NaN3 (R-3m), (0001)-plane biaxial strain: -1.6% by r²SCAN+rVV10 => volume 14 Å³ per atom
half-Heusler TiNiSb by LDA => volume 16 Å³ per atom [experiment: volume = 16.87 Å³/atom (diffraction)]
chalcopyrite LiGaSe2 by PBEsol => volume 23 Å³ per atom [experiment: LiGaSe2 (Pna21): volume = 22.98 Å³/atom (diffraction)]
Ba2NBr (R-3m) by SevenNet-l3i5 (machine-learned potential) => volume 30 Å³ per atom
B2 AlIr (Pm-3m) by LDA => volume 13 Å³ per atom
Li2AuSn (F-43m) by PET-OMAD-S (machine-learned potential) => volume 17 Å³ per atom [experiment: volume = 16.68 Å³/atom (diffraction)]
ThCr2Si2-type LaIr2Si2 by PBEsol => volume 17 Å³ per atom [experiment: volume = 17.18 Å³/atom (diffraction)]
LiInSe2 (R-3m) by PBE => volume 22 Å³ per atom
w-BN (P6_3mc) by LDA => volume 6 Å³ per atom [experiment: BN (F-43m): volume = 5.91 Å³/atom (diffraction)]
AgSb (P3m1) by r2SCAN => volume 23 Å³ per atom
Pb2TeS (P4/mmm) by LDA => volume 28 Å³ per atom
ZrRuCoSi2 (I-4m2) by SevenNet-0 (machine-learned potential) => volume 15 Å³ per atom
Sr5Pb3 (I4/mmm) by PBEsol => volume 35 Å³ per atom
Sc4C3 (R-3m) by PBEsol => volume 16 Å³ per atom
defect chalcopyrite HgGa2Te4 (I-4) by PBEsol => volume 31 Å³ per atom
Pt2Si (I4/mmm), (001)-plane biaxial strain: +1.5% by PET-MAD-S 1.6 (machine-learned potential) => volume 16 Å³ per atom [experiment: unstrained Pt2Si (I4/mmm): volume = 15.49 Å³/atom (diffraction)]